Simulation summary

We ran RPBE on tetragonal MnFePdCo in P4mm, No. 99 and found that its density of states within about 0.2 eV of the Fermi level is 0.793 states/eV per atom, its mean Fermi velocity is 2.788 10⁵ m/s, its spin polarisation near the Fermi level is -62.04 % and its largest spin moment on one atom is 3.654 μB.

When Ag2TaNbO6 in R-3 is calculated with DFT (PBE), the calculated smallest direct gap is 1.641 eV.

We ran DFT (PBEsol) on trigonal LaYAl2O6 in P-3m1, No. 164 and found that its formation energy is -3.20 eV per atom.

Measurements on unstrained Li3PO4 (Pmn21) find a volume of 9.72 Å³/atom (diffraction). We ran MACE-MPA-0 (machine-learned potential) on beta-Li3PO4 (uniaxially strained by +0.8% along [001]) and found that its volume is 10.2 Å³ per atom.

We ran r2SCAN meta-GGA on Y3Sc2BN6 in Cm (remark: doubtful) and found that its hole mass (harmonic mean over directions) is 0.641 m_e.

We ran DFT (PBE) on Mn4HgO8 in C2/m (on the lattice of Mn4ZnO8) and found that its net magnetic moment is 0.13 μB per atom.

We ran GW (G0W0@PBE) on hexagonal ordered InGa0.5Al0.5S3 in P-6m2, No. 187 and found that its calculated smallest direct gap is 0.903 eV.

We ran PBE+U on orthorhombic CrS2BiO8 in Aem2, No. 39 and found that its lattice constant a is 10.69 Å, its lattice constant b is 7.220 Å and its lattice constant c is 8.723 Å.

We ran RPBE on tetragonal KLi2BN2 in I4/mmm, No. 139 and found that its volume is 12.6 Å³ per atom.

When hexagonal SnVS2Te2 in P-6m2, No. 187 is calculated with PBE+D3(BJ), the density of states within about 0.2 eV of the Fermi level is 0.304 states/eV per atom, the spin polarisation near the Fermi level is -18.09 % and the largest spin moment on one atom is 0.837 μB.

We ran DFT (PBE) on Ge5Si3 in Cm (-1% uniaxial strain along [010]) and found that its volume is 22.3 Å³ per atom.

When orthorhombic CoGeH3 in Cmcm, No. 63 (at a pressure of 4 GPa) is calculated with r2SCAN+rVV10, the density of states within about 0.2 eV of the Fermi level is 0.311 states/eV per atom.

When cubic ordered Ba0.5Sr0.5TiO3 in Fm-3m, No. 225 (uniaxially strained by +1.6% along [001]) is calculated with PET-OMat-S (machine-learned potential), the energy relative to the unstrained cell is 2.279 meV/atom and the uniaxial stress, positive in tension is 3.537 GPa.

In experiments on NiMnSb (C1_b half-Heusler, F-43m) at ambient pressure, the band gap is 0 eV (metallic, no gap). When half-Heusler NiMnSb (at a pressure of 5 GPa) is calculated with DFT (PBE), the calculated band gap is 0.00 eV.

Experiment gives unstrained SnSe2 (P-3m1) a band gap of 1.02 eV. When CdI2-type SnSe2 (uniaxially strained by -2.25% along [1-100]) is calculated with GW (G0W0@PBEsol), the calculated band gap is 0.63 eV.

We ran MACE-MPA-0 (machine-learned potential) on ZnTe in F-43m (-4.5% uniaxial strain along [110], other dimensions held) and found that its energy relative to the unstrained cell is 15.92 meV/atom and its uniaxial stress, positive in tension is -3.889 GPa.